At the DFT (r2SCAN) level, Ba5NiSn2 (space group Fmmm) shows an energy of formation of -0.46 eV per atom.

According to hybrid DFT (HSE06), orthorhombic LaYO3 (space group Pnma) has an energy of formation of -3.59 eV per atom.

At the r2SCAN with spin-orbit coupling, self-consistent level, rhombohedral LiOsO₃ (lithium osmate) (space group R32, No. 155) shows a self-consistent anisotropy constant K in r2SCAN of -18.34 MJ/m³ and a self-consistent anisotropy energy per magnetic atom in r2SCAN of -6.057 meV.

At the hybrid DFT (HSE06) level, monoclinic AgSO₄ (silver(II) sulphate) (space group C2/c, No. 15) shows a theoretical least direct gap of 2.24 eV and a density of 3.77 g/cm³.

At the DFT (r2SCAN) level, monoclinic HgBF₄ (space group C2, No. 5) shows a volume of 15.2 Å³ per atom.

At the DFT (r2SCAN) level, orthorhombic BiMg₂O₂(AsO₄) (space group Cmcm, No. 63) shows an energy of formation of -2.08 eV per atom.

According to r2SCAN+rVV10, tetragonal MnTe (manganese monotelluride) (space group P4/nmm, No. 129) has a shear modulus of 14 GPa and a Young's modulus of 33 GPa. In the lab, MnTe (F-43m) shows a Young's modulus of 34 GPa (film, nanoindentation on the).

At the DFT (r2SCAN) level, CaBePF (space group P4/nmm) shows a net moment of 0.00 μB per atom.

According to DFT (r2SCAN), monoclinic WCo₂Pd₂ (space group C2/m, No. 12) has a density of 12.62 g/cm³, an energy above competing phases of 170 meV/atom, a cohesive energy of 5.00 eV/atom and a states at Fermi level of 0.47 per eV per atom.

At the DFT (PBE) level, MgS (space group F-43m) shows an energy of formation of -1.43 eV per atom. Experimentally, MgS (rock salt, Fm-3m) has a formation enthalpy of -346 kJ/mol.

According to DFT (PBE), Tm3YO6 (space group R3) (remark: 4f moments left out) has a net moment of 0.00 μB per atom.

According to DFT (PBEsol), EuSO4 (space group Cmcm) has an energy to lift an f electron into the empty bands, in the Hubbard-I limit of 3.7 eV.

According to HSE06+D3, Tl4SnSe3 (space group I4/mcm) has a volume of 26.5 Å³ per atom.

According to DFT (r2SCAN), tetragonal LiCaFeF₆ (space group P4₂nm, No. 102) (element: Li) has an energy above rivals once emptied of Li of 41 meV per atom.

According to r2SCAN+rVV10, monoclinic VPS₃ (vanadium phosphorus trisulfide) (space group C2/m, No. 12) has a volume of 19.3 Å³ per atom.

According to r2SCAN+U, hexagonal Ba₅Mo₂Tc₂O₁₅ (space group P6₃/mmc, No. 194) has an energy of formation of -2.62 eV per atom.